{"compound": "Mg3Zn3Al4N8", "space_group": "C2, #5", "system": "uniaxial strain ∥ [010]: -3%", "method": "HSE06@PBE", "calculated minimum direct band gap [eV]": 3.502}
{"compound": "KYSn2O6", "space_group": "Amm2, #38", "system": "initial space group Amm2", "method": "HSE06@PBE", "calculated minimum direct band gap [eV]": 3.984}
{"compound": "Rb4SeS4", "space_group": "P-43m", "method": "HSE06@PBE", "calculated minimum direct band gap [eV]": 1.872}
{"compound": "rutile SnO2", "space_group": "P4_2/mnm, #136", "system": "at 6 GPa", "method": "LAK", "calculated minimum direct band gap [eV]": 1.929, "measured": "SnO2 (P42/mnm) at ambient pressure: band gap = 3.6 eV (300 K, optical)"}
{"compound": "BeF2", "space_group": "Fm-3m, #225", "method": "r2SCAN", "calculated minimum direct band gap [eV]": 8.365}
{"compound": "InGa2AlO6", "space_group": "R3, #146", "system": "-1% isotropic strain within the (0001) plane", "method": "PBE0@PBE", "calculated minimum direct band gap [eV]": 4.932}
{"compound": "Bi3SbTe6", "space_group": "R3m, #160", "method": "HSE06", "calculated minimum direct band gap [eV]": 0.654}
{"compound": "ZnCdTe2", "space_group": "P-4m2", "system": "at 1.5 GPa", "method": "HSE06@PBE", "calculated minimum direct band gap [eV]": 1.708}
{"compound": "Rb3Sb2Cl9", "space_group": "P321, #150", "system": "same cell size and shape as Cs3Sb2Cl9", "method": "PBEsol", "calculated minimum direct band gap [eV]": 2.423}
{"compound": "SnGeSeTe", "space_group": "P4mm, #99", "method": "HSE06", "remark": "doubtful: the step to a band edge, which was taken from another method's bands, may not hold here", "calculated minimum direct band gap [eV]": 0.279}
{"compound": "SrSnN2", "space_group": "P4/nmm, #129", "system": "at 20 GPa", "method": "LDA", "calculated minimum direct band gap [eV]": 0.818}
{"compound": "CdTe", "system": "uniaxial ε_[110] = +2.4%, ε⊥ = 0", "method": "PBE", "calculated minimum direct band gap [eV]": 0.506, "measured": "unstrained CdTe (sphalerite, F-43m): band gap = 1.5 eV (at Γ)"}